{"compound": "Hf4CN3", "space_group": "Pm-3m", "method": "r2SCAN meta-GGA", "DOS within ~0.4 eV of EF [states/eV per atom]": 0.246, "highest Gamma-point phonon wavenumber of the calculated cell [cm⁻¹]": 582.9, "HfC–HfN mixing energy (Fm-3m endmembers as reference) [meV atom⁻¹]": -52.18}
{"compound": "ordered Zr0.5Ti0.5Si2", "space_group": "F222", "method": "r2SCAN meta-GGA", "DOS within ~0.4 eV of EF [states/eV per atom]": 0.333}
{"compound": "HfTiGe2Si2", "space_group": "F222", "system": "Sc substituting for Ti, 16.7% Sc", "method": "DFT (PBEsol)", "DOS within ~0.4 eV of EF [states/eV per atom]": 0.366}
{"compound": "InBi", "space_group": "P4/nmm", "system": "substitutional Ge on the In site (Ge_In), 6.25% Ge-doped", "method": "DFT (PBEsol)", "DOS within ~0.4 eV of EF [states/eV per atom]": 0.362}
{"compound": "In2Ga4AlAuSb8", "space_group": "Cm", "method": "DFT (PBE)", "DOS within ~0.4 eV of EF [states/eV per atom]": 0.238, "InGa2AlSb4–InGa2AuSb4 mixing energy (Pm endmembers as reference) [meV atom⁻¹]": 1.791}
{"compound": "Mg4AlSb", "space_group": "R-3m", "system": "neutral missing Mg atom (v_Mg) (10-fold site), supercell of 24 atoms", "method": "DFT (PBE)", "remark": "doubtful", "DOS within ~0.4 eV of EF [states/eV per atom]": 0.264}
{"compound": "Li2Mg3As2Se", "space_group": "P4/mmm", "system": "substitutional Sb on the Mg site (Sb_Mg) (9-fold site), 16.7% Sb-doped", "method": "r2SCAN meta-GGA", "remark": "doubtful", "DOS within ~0.4 eV of EF [states/eV per atom]": 0.114}
{"compound": "HfTi2N3", "space_group": "C2/c", "method": "DFT (PBE)", "DOS within ~0.4 eV of EF [states/eV per atom]": 0.402}
{"compound": "BaHfAl4", "space_group": "R3m", "system": "biaxially strained by +1% in the (111) plane", "method": "DFT (PBEsol)", "DOS within ~0.4 eV of EF [states/eV per atom]": 0.604}
{"compound": "TaWMoAsP2", "space_group": "Cm", "method": "r2SCAN meta-GGA", "DOS within ~0.4 eV of EF [states/eV per atom]": 0.394}
{"compound": "MnCo4Ni3", "space_group": "P-4m2", "system": "substitutional Cu on the Ni site (Cu_Ni) (next to 8 Co, 2 Mn and 2 Ni), 16.7% Cu-doped", "method": "DFT (PBEsol)", "DOS within ~0.4 eV of EF [states/eV per atom]": 1.193, "spin polarization near EF [%]": -41.50, "total spin magnetic moment of the cell [μ_B]": 21.95, "largest single-site spin moment (m_max) [μ_B]": 2.905}
{"compound": "B2 MgTl", "space_group": "Pm-3m", "system": "Sn substituting for Tl, 6.25% Sn", "method": "DFT (PBEsol)", "DOS within ~0.4 eV of EF [states/eV per atom]": 0.372}
{"compound": "TaMoS4", "space_group": "P-6m2", "system": "biaxially strained by +1% in the (0001) plane", "method": "DFT-LDA", "DOS within ~0.4 eV of EF [states/eV per atom]": 0.340}
{"compound": "TaW2HfSe8", "space_group": "P-6m2", "system": "substitutional P on the Se site (P_Se) (site 2 of 4), 4.17% P-doped", "method": "DFT-LDA", "DOS within ~0.4 eV of EF [states/eV per atom]": 0.338}
{"compound": "PtMg2", "space_group": "Fm-3m", "system": "substitutional Zn on the Mg site (Zn_Mg), 1 of 16 replaced", "method": "DFT (PBE)", "DOS within ~0.4 eV of EF [states/eV per atom]": 0.306}
{"compound": "Mn2FeCo", "space_group": "P4mm", "method": "DFT (PBE)", "DOS within ~0.4 eV of EF [states/eV per atom]": 1.043, "spin polarization near EF [%]": 37.81, "modulus of rigidity (Hill average) [GPa]": 99.14, "aggregate Young's modulus Y (VRH) [GPa]": 251.7, "elastic constant C11 [GPa]": 268.1, "elastic constant C12 [GPa]": 132.6}
{"compound": "MoVSeTe3", "space_group": "P3m1", "system": "substitutional Sb on the Te site (Sb_Te) (site 1 of 3), 1 of 12 replaced", "method": "r²SCAN+D3(BJ)", "DOS within ~0.4 eV of EF [states/eV per atom]": 0.458, "spin polarization near EF [%]": 18.87, "total spin magnetic moment of the cell [μ_B]": 4.114, "largest single-site spin moment (m_max) [μ_B]": 1.253}
{"compound": "Si5C4Ge", "space_group": "Cm", "method": "DFT-LDA", "DOS within ~0.4 eV of EF [states/eV per atom]": 0.094}
{"compound": "Fe3Co4Ni", "space_group": "Amm2", "method": "DFT (PBEsol)", "DOS within ~0.4 eV of EF [states/eV per atom]": 1.202, "spin polarization near EF [%]": -34.86, "largest single-site spin moment (m_max) [μ_B]": 2.442, "Fe3Co5–Fe3Ni5 mixing energy (Amm2 endmembers as reference) [meV atom⁻¹]": -5.350}
{"compound": "NbMoS4", "space_group": "Pmn2_1", "method": "DFT (PBE)", "DOS within ~0.4 eV of EF [states/eV per atom]": 0.635}
{"compound": "Ti2C", "space_group": "I4_1/amd", "method": "DFT (PBEsol)", "DOS within ~0.4 eV of EF [states/eV per atom]": 0.738}
{"compound": "rock-salt HfC", "space_group": "Fm-3m", "method": "SCAN", "remark": "doubtful", "DOS within ~0.4 eV of EF [states/eV per atom]": 0.123}
{"compound": "RuWO5", "space_group": "Amm2", "system": "at a (100) biaxial strain of +0.75%, indices referred to the ordered structure's axes", "method": "r2SCAN meta-GGA", "remark": "doubtful: the average over energy may be far from the value at the Fermi level itself, and can even change the other way", "DOS within ~0.4 eV of EF [states/eV per atom]": 0.237}
{"compound": "Fe2PtNi", "space_group": "Cmmm", "system": "neutral missing Pt atom (v_Pt), supercell of 32 atoms", "method": "r2SCAN meta-GGA", "DOS within ~0.4 eV of EF [states/eV per atom]": 0.652, "spin polarization near EF [%]": -57.27, "total spin magnetic moment of the cell [μ_B]": 56.59, "largest single-site spin moment (m_max) [μ_B]": 3.145}
{"compound": "hcp Li", "space_group": "P63/mmc", "method": "DFT (PBEsol)", "DOS within ~0.4 eV of EF [states/eV per atom]": 0.477, "direction-averaged ωp [eV]": 6.485, "Drude ħω_p (ab-plane component) [eV]": 6.396, "free-carrier plasma energy in the c direction [eV]": 6.659, "ρ × λ (directional average) [10⁻¹⁶ Ω m²]": 9.702, "ρλ perpendicular to the c-axis [10⁻¹⁶ Ω m²]": 9.857, "experiment": "Li (Im-3m): plasma energy 6.4 eV (by fitting optical data), plasma energy 6.4 eV (Drude fit to optical data)"}
{"compound": "TiNbCo4", "space_group": "F-43m", "method": "DFT (PBEsol)", "DOS within ~0.4 eV of EF [states/eV per atom]": 1.440, "spin polarization near EF [%]": -10.23, "largest single-site spin moment (m_max) [μ_B]": 0.426}
{"compound": "RuIrBr6", "space_group": "P-31m", "system": "neutral missing Br atom (v_Br), supercell of 24 atoms", "method": "PBE+D3(BJ)", "DOS within ~0.4 eV of EF [states/eV per atom]": 0.510}
{"compound": "Sn2S2TeSe", "space_group": "P3m1", "system": "neutral antisite Sn on the Te sublattice (Sn_Te) (site 2 of 2), supercell of 36 atoms", "method": "DFT-LDA", "DOS within ~0.4 eV of EF [states/eV per atom]": 0.297}
{"compound": "ordered InP0.5Sb0.5", "space_group": "P3m1", "method": "DFT (PBEsol)", "DOS within ~0.4 eV of EF [states/eV per atom]": 0.073}
{"compound": "Ca4InBi", "space_group": "P4mm", "method": "DFT (PBE)", "remark": "doubtful", "DOS within ~0.4 eV of EF [states/eV per atom]": 0.693}
{"compound": "stannite-type Cu2MnSnS4", "system": "substitutional Mg on the Cu site (Mg_Cu), 25% Mg-doped", "method": "DFT (PBE)", "DOS within ~0.4 eV of EF [states/eV per atom]": 0.218, "spin polarization near EF [%]": -23.29, "total spin magnetic moment of the cell [μ_B]": 9.05, "largest single-site spin moment (m_max) [μ_B]": 4.023}
{"compound": "Ag7In3", "space_group": "P3m1", "method": "r²SCAN+D3(BJ)", "DOS within ~0.4 eV of EF [states/eV per atom]": 0.309}